crystal, symmetry, theory, remark, formation energy per atom [eV/atom], observed
Y₂Cr₂Si₃, C2/m, LDA, doubtful: it includes the strain energy of another functional's geometry, -0.28, -
Mo₂Ru, P-3m1, HSE06, -, 0.21, -
In2O2ClBr, Pmm2, r2SCAN+D3(BJ), -, -1.66, -
InBiS₂, R-3m, HSE06, doubtful: it includes the strain energy of another functional's geometry, -0.44, -
Ca2MgZnN, P4/mmm, SOGGA, -, -0.45, -
Ru6PtNi2, P-3m1, AM05, doubtful: it includes the strain energy of another functional's geometry, 0.12, -
C₁₈H₁₅BrF₃NO, P1, rVV10, doubtful: the cell isn't fully relaxed, -0.32, -
HfTa₂Fe₃, P4/mmm, r2SCAN, -, -0.08, -
ZrW₂S₈, P-3m1, MS1, doubtful: it includes the strain energy of another functional's geometry, -0.43, -
SrTaNO2, P4mm, SCAN, -, -2.66, -
Mn₂Hf₂CSi₂, I4/mmm, PET-OMat-S (machine-learned potential), -, -0.61, -
C₄H₆N₂O₂Ge, Pmmn, r2SCAN, doubtful: it includes the strain energy of another functional's geometry, -0.37, -
vanadium aluminum carbide, R3m, HSE06, doubtful: it includes the strain energy of another functional's geometry, -0.64, "V2AlC (P63/mmc): formation enthalpy = -188 kJ/mol (give or take 0.037, at 298 K, from a reaction's equilibrium temperature)"
Zr₂Ru₆C, Fm-3m, PET-MAD-S 1.6 (machine-learned potential), -, -0.33, -
Si₃N, Cmmm, optPBE-vdW, -, 0.52, -
Ga5AlP2Sb4, C2, PET-MAD-S 1.6 (machine-learned potential), -, -0.31, -
WNb, R-3m, PBEsol, -, 0.43, -
Ti3CrB4, R-3m, RPA@r2SCAN, -, -0.29, -
ZnAl₂HfN₄, Pm, MACE-MPA-0+D3(BJ) (machine-learned potential), -, -1.23, -
Nb₂TaC₂, C2/c, PBEsol, -, -0.64, -
CaAl₂Te₄, I422, MS2, doubtful: it includes the strain energy of another functional's geometry, -0.84, -
CdAsP, R3m, PBEsol, -, 0.15, -
titanium dioxide-II, -, r2SCAN, -, -3.36, TiO2 (phase not stated): formation enthalpy = -944.7 kJ/mol (298 K)
Ti₄Se₅S₃, Pm, rev-vdW-DF2, doubtful: it includes the strain energy of another functional's geometry, -1.26, -